DFT results

formula, space group, case, method, remark, result, lab value
cubic Ge (germanium), Ia-3, -, GFN1-xTB (tight binding), -, density of states within about 0.2 eV of the Fermi energy 0.168 states/eV per atom; G_VRH 33.68 GPa; E_Hill 85.77 GPa; energy with respect to the hexagonal diamond structure 129.8 meV/atom; Poisson's ratio from the Hill-averaged bulk and shear moduli 0.273; empirically estimated Vickers hardness 5.086 GPa, "Ge (Fd-3m): shear modulus = 54.8 GPa, Young's modulus = 141 GPa (single crystal), Poisson's ratio = 0.207 (isotropic average of measured elastic constants); Ge (diamond, Fd-3m): Knoop hardness = 800 kgf/mm², or 7.85 GPa (298 K)"
orthorhombic CoPdGeSi, Pmn2_1, fixed CoNiGeSi cell, GGA-PBE, -, density of states within about 0.2 eV of the Fermi energy 0.268 states/eV per atom, -
hexagonal HfWN2, P-6m2, -, GGA-PBE, -, density of states within about 0.2 eV of the Fermi energy 0.168 states/eV per atom; average band velocity magnitude at E_F 2.630 10⁵ m/s, -
tetragonal Ti4CAs, I-4m2, -, r2SCAN meta-GGA, -, density of states within about 0.2 eV of the Fermi energy 0.855 states/eV per atom, -
cubic ScAgCdAl, F-43m, -, DFT-LDA, -, density of states within about 0.2 eV of the Fermi energy 0.369 states/eV per atom; average band velocity magnitude at E_F 6.422 10⁵ m/s, -
cubic LaTiO3, Pm-3m, -, r2SCAN meta-GGA, -, density of states within about 0.2 eV of the Fermi energy 0.407 states/eV per atom, -
monoclinic HfTi3Si3Ge, Pm, +2.4% (010) biaxial strain, GGA-PBE, -, density of states within about 0.2 eV of the Fermi energy 0.348 states/eV per atom; E_strained − E_unstrained 13.35 meV/atom; mean biaxial stress (tension positive) 5.472 GPa, -
tetragonal NiCuIn4, I422, -, GGA-PBEsol, "doubtful: the k-mesh, or the interpolation on it, may be too coarse", density of states within about 0.2 eV of the Fermi energy 0.474 states/eV per atom, -
monoclinic SnPtTe4, P2/m, uniaxially strained by -2.4% along [010], LAK, -, density of states within about 0.2 eV of the Fermi energy 0.305 states/eV per atom, -
AuCuO2, R-3m, -, PW91, -, density of states within about 0.2 eV of the Fermi energy 0.501 states/eV per atom; average band velocity magnitude at E_F 3.229 10⁵ m/s, -
NbWSi4, Amm2, "+2.4% biaxial strain in the (010) plane, other dimensions held", GGA-PBEsol, -, density of states within about 0.2 eV of the Fermi energy 0.604 states/eV per atom; mean biaxial stress (tension positive) 9.146 GPa, -
trigonal TaZrS3Te, P3m1, external pressure of 0.5 GPa, GGA-PBE, -, density of states within about 0.2 eV of the Fermi energy 0.553 states/eV per atom, -
trigonal Si2SeCTe5, P3m1, -, optB88-vdW, -, density of states within about 0.2 eV of the Fermi energy 0.117 states/eV per atom, -
cubic AgAu2In, F-43m, -, r2SCAN meta-GGA, -, density of states within about 0.2 eV of the Fermi energy 0.261 states/eV per atom; average band velocity magnitude at E_F 13.76 10⁵ m/s, -
tetragonal Si2CGe, P-4m2, uniaxially strained by -1% along [110], GGA-PBE, doubtful, density of states within about 0.2 eV of the Fermi energy 0.091 states/eV per atom, -
CuZn4As3, P-6m2, -, GGA-PBEsol, -, density of states within about 0.2 eV of the Fermi energy 0.283 states/eV per atom, -